Calculated properties

Q: What does HSE06+D3(BJ) give for Zr2S2SeTe in P3m1 (+0.5% biaxial strain in the (0001) plane)?
A: The theoretical electronic band gap is 0.00 eV.

Task: estimate the DFT (PBEsol) result for GaPtLi in P63/mmc (in the unit cell of ZrPtGa).
Answer: lowest zone-center optical phonon frequency (negative if imaginary) -76.62 cm-1

Q: What does DFT (r2SCAN) give for GaAlMg2As2O2 in Pc?
A: The one-third of the trace of the high-frequency dielectric tensor is 6.829 and the zero-frequency electronic refractive index (directional average) is 2.613.

Task: estimate the MACE-MPA-0 (machine-learned potential) result for Au2SnSb in R-3m.
Answer: lowest zone-center optical phonon frequency (negative if imaginary) 70.66 cm-1

Q: What does PET-OMat-S (machine-learned potential) give for TaVIr2O8 in Immm (-0.5% biaxial strain in the (001) plane)?
A: The lowest zone-center optical phonon frequency (negative if imaginary) is 109.6 cm-1.

In experiments on unstrained ZrSe3 (ZrSe3 type, P21/m), the highest zone-centre phonon is 302 cm⁻¹ (Ag mode, Se-Se pair stretch, Raman).
Task: estimate the GFN1-xTB (tight binding) result for ZrSe3 in P21/m (-3% biaxial strain in the (001) plane) (remark: without LO-TO splitting).
Answer: highest optical phonon frequency at Γ 228 cm-1

Q: What does MACE-MPA-0 (machine-learned potential) give for Sc4La3GaO12 in P-1?
A: The ΔHf is -3.27 eV per atom.

In experiments on unstrained ZnO (P63mc), the volume is 11.90 Å³/atom (293 K, diffraction).
Q: What does DFT (PBEsol) give for ZnO (zinc oxide) in R3m (uniaxial strain ε = +4.5% along [0001])?
A: The atomic volume is 12.0 Å3/atom.

Task: estimate the PET-MAD-S 1.6 (machine-learned potential) result for Mo3Ti5 in P4/mmm (remark: without LO-TO splitting).
Answer: highest optical phonon frequency at Γ 285 cm-1

Task: estimate the PET-OMAD-S+D3(BJ) (machine-learned potential) result for ordered Mg0.5Cd0.5Te in P-4m2 (+2.4% equibiaxial strain in (001), other strain components zero).
Answer: ΔE vs. the undeformed cell 9.851 meV/atom and ⟨σ∥⟩ (tension positive) 1.912 GPa

Task: estimate the HISS result for CuPt-ordered InSb0.5As0.5.
Answer: atomic volume 31.0 Å3/atom

Task: estimate the hybrid DFT (HSE06) result for MgCaSeS in Amm2 (uniaxial strain ε = -2.4% along [010]) (remark: without LO-TO splitting).
Answer: highest optical phonon frequency at Γ 360 cm-1

Q: What does vdW-DF2 give for SrBa2Sb2 in P-3m1?
A: The atomic volume is 46.1 Å3/atom.

Task: estimate the DFT (PBEsol) result for LiTaN2 in I-42d.
Answer: ΔHf -1.03 eV per atom

Task: estimate the r²SCAN+rVV10 result for SnHfSe4 in C2/m.
Answer: atomic volume 26.0 Å3/atom

Task: estimate the OFR2 result for InAlZnTi3 in I4/mmm.
Answer: D(E) averaged from about 0.4 eV below to about 0.4 eV above EF 0.880 states/eV per atom and enthalpy of mixing ΔH_mix from the P4/mmm end members Ti3ZnAl2 and Ti3ZnIn2 11.36 meV/atom